Q: What does AM05 give for ordered PtSi0.5Ge0.5 [Pmc21, orthorhombic] (remark: doubtful: it includes the strain energy of another functional's geometry)?
A: The E_f is -0.61 eV per atom.

As measured, MgS (Fm-3m) has a volume of 17.61 Å³/atom (diffraction).
Task: estimate the rSCAN result for MgS [F-43m, cubic].
Answer: average volume per atom 22.5 Å3/atom

Task: estimate the r²SCAN result for Al4Co3Pt [R3, rhombohedral].
Answer: average volume per atom 12.7 Å3/atom

Task: estimate the PET-OMAD-S (machine-learned potential) result for Al3Pt [Cmcm, orthorhombic].
Answer: average volume per atom 15.0 Å3/atom